DFT results

Formula, Symmetry, System, Method, Remark, Result, experiment
TaInSe4, P2/c, -1% [100] uniaxial strain, MS2, -, density of states within about 0.4 eV of the Fermi level 0.162 states/eV per atom, -
RhVTi2, P4/mmm, -, rSCAN, doubtful: it includes the strain energy of another functional's geometry, formation energy -0.5 eV/atom, -
GaYCO, R-3m, -, DD-RSH-CAM, -, calculated band gap 1.7 eV, -
RbCs2SbF6, R3, -, DFT-PBEsol, -, elastic Debye temperature 154.3 K, -
PdTi4, I4/mmm, -, optB86b-vdW, -, formation energy -0.2 eV/atom, -
ZnRuNbHf, I4/mmm, -, DFT-r2SCAN, -, lattice constant a 4.445 Å; lattice constant c 13.45 Å; density 10.94 g/cm³; mean distance to the nearest neighbour 2.768 Å, -
TlIrNbLi, F-43m, -, TASK, -, hole mass (harmonic mean over directions) 0.291 m_e, -
ordered Sn0.2Ge0.8Se0.8Te0.2, R3m, -, DFT-HSE06, -, calculated smallest direct gap 0.693 eV, -
ordered Ta0.75Nb0.25As0.25Sb0.75, Cm, -, PET-OMAD-S (machine-learned potential), -, shear modulus (Hill average) 71.64 GPa; Young's modulus (Hill average) 185.5 GPa; Poisson's ratio (Hill average) 0.295; longitudinal speed of sound in a polycrystal 4.671 km/s; transverse speed of sound in a polycrystal 2.520 km/s; elastic Debye temperature 309.6 K, -
V2TiSiC4, P3m1, -, DFT-r2SCAN, -, volume 12 Å³/atom, -
FeMoAl, P-3m1, -, LAK, not the ground state; doubtful: it includes the strain energy of another functional's geometry, formation energy 0.0 eV/atom, -
MoZrP, P-62m, -, AM05, -, formation energy -1.1 eV/atom, -
GaAl3InCuO8, R3m, "(0001) biaxial strain, ε = -0.5%", DFT-PBEsol, without LO-TO splitting, highest zone-center phonon 757 cm-1, -
Ni2YMg2, I4/mmm, -, DFT-PBEsol, -, calculated band gap 0.0 eV, -
YScGaN3, P3m1, -, DFT-PBEsol, -, elastic constant C13 100.1 GPa; elastic constant C33 378.9 GPa; elastic constant C44 79.66 GPa; Poisson's ratio (Hill average) 0.319; longitudinal speed of sound in a polycrystal 7.178 km/s; transverse speed of sound in a polycrystal 3.703 km/s, -
Cu3PtSr2, R-3m, -, r2SCAN+SOC, -, volume 19 Å³/atom, -
Ag2BaSiSeS3, Cm, -, r2SCAN+D3(BJ), -, formation energy -1.1 eV/atom, -
ordered AlP0.25As0.5Sb0.25, I-4, -, DFT-r2SCAN, -, density 3.588 g/cm³; mean distance to the nearest neighbour 2.450 Å; lattice constant a 5.752 Å; lattice constant c 11.49 Å; mean distance from the Al site to its 4 nearest neighbours 2.492 Å, -
Bi2HgF8, C2/m, -, GW (G₀W₀@HSE06), -, calculated band gap 6.2 eV, -
Al2SrH2, P-3m1, constrained to the SrGa2H2 lattice, DFT (LDA), -, density of states within about 0.2 eV of the Fermi level 0.073 states/eV per atom, -
AlB2-type ScB2, -, -1.5% [0001] uniaxial strain, DFT (LDA), -, volume 9 Å³/atom, unstrained ScB2 (P6/mmm): volume = 10.08 Å³/atom (diffraction)
TaFeF6, Fm-3m, -1% [001] uniaxial strain, DFT-PBEsol, -, magnetic moment 0.4 μB/atom, -
AuCaF5, P-1, "(001) biaxial strain, ε = +1%", DFT-PBEsol, -, static dielectric constant 6, -
BiTi2NaO6, R3, -, DFT-PBEsol, -, volume 12 Å³/atom, -